DFT results

As4GeS8 (F-43m) by HSE06 → computed energy band gap 1.48 eV
Ba₃Al₂In₄ (C2/m) by HSE06 → computed energy band gap 0.00 eV
ZrSnTe₄ (Cmc2₁), uniaxial [010] strain of +2.25% by r²SCAN+D3(BJ) → computed energy band gap 0.38 eV
VSi (P2₁3) by PBEsol+DMFT → computed energy band gap 0.00 eV
Zr₃TiO₈ (Pmm2) by HSE06 → computed energy band gap 4.24 eV
9R-BaSiO₃, -1.5% biaxial strain parallel to (0001) by LDA → computed energy band gap 3.81 eV
Hg₂Mg₃SSe₄ (R3m), +2.4% strain along the [0001] axis, no transverse cell relaxation by MS0 → computed energy band gap 0.37 eV
Mg3Al2P4 (C2/c) by r²SCAN0 → computed energy band gap 2.87 eV
YGeNO₂ (I2₁2₁2₁), constrained to the YTiNO₂ lattice by DSH → computed energy band gap 2.21 eV
Cu₂NiSnO₄ (P2/m), parallel magnetic moments by HSEsol → computed energy band gap 1.89 eV
PtNb₂Se₆ (C2/m), +1.6% biaxial strain parallel to (010) by r²SCAN+D3(BJ) → computed energy band gap 0.00 eV
C₅FeO₅ (C2/c), external pressure of 6 GPa by DD-r²SCANH → computed energy band gap 6.08 eV
PbSnS₂ (Amm2), constrained to the PbSnSe₂ lattice by LDA → computed energy band gap 0.78 eV; vs experiment: unstrained PbSnS2 (Pnma): optical gap 1.05 eV
SnC (P3m1) by DSH → computed energy band gap 1.57 eV
Cr4SbP7 (P1), at 20 GPa by r2SCAN → computed energy band gap 0.00 eV
TaRh2 (Cmmm) by PBEsol → computed energy band gap 0.00 eV
CdGa₂SiO₆ (P6̄m2), constrained to the ZnGa₂SiO₆ lattice by PBEsol → computed energy band gap 0.00 eV
La₂Ni₄ZnGa₃ (P4̄m2), +2.4% strain along the [110] axis, no transverse cell relaxation by r2SCAN → computed energy band gap 0.00 eV
CuHg₂GaSe₄ (C2) by r2SCAN → computed energy band gap 0.00 eV
BaLa2O4 (Cmcm), -0.75% uniaxial strain along [100] by HSE06 → computed energy band gap 3.85 eV
1T-ZrTe₂ by HSE06+D3(BJ) → computed energy band gap 0.00 eV
güggenite (MgCu₂O₃), +1% strain along the [100] axis, no transverse cell relaxation by optPBE-vdW → computed energy band gap 0.00 eV; vs experiment: unstrained MgCu2O3 (Pmmn): band gap 1.0 eV
FeGe₂F₆ (P1̄), -3% (001) biaxial strain, out-of-plane dimension fixed by rev-vdW-DF2 (remark: doubtful: the gap is so narrow that the bands may be crossed or inverted) → computed energy band gap 0.13 eV
ScSbS (P4/nmm), constrained to the ScAsS lattice by HSE12 → computed energy band gap 0.00 eV
C₇H₅NS₅ (P1̄) by LDA (remark: doubtful: the cells may differ in a second way, such as a distortion that only some of them made, so their differences needn't come from the stated change) → computed energy band gap 0.93 eV
Sr₂Cu₂O₅ (Pbam) by optB88-vdW+U → computed energy band gap 0.00 eV
Ti2Fe2RhCuAl2 (P-4m2) by PBEsol+DMFT → computed energy band gap 0.00 eV
ZnGaSnBi₃ (Imm2), +2.25% shear, axes [001] and [100] by HSEsol → computed energy band gap 0.00 eV
corundum-type Mg₄Ta₂O₉, -1.5% biaxial strain parallel to (0001) by HSE06 → computed energy band gap 6.13 eV
delta-AuSn (P6₃/mmc), -1% biaxial strain parallel to (0001) by AM05 → computed energy band gap 0.00 eV; vs experiment: unstrained AuSn (B8_1, P63/mmc): band gap 0 eV (a metal, no gap)
LaPd₂SbAs (P4/nmm) by HSE12s → computed energy band gap 0.00 eV
Ag4Cl2IBr (I-4) by ωB97X → computed energy band gap 6.89 eV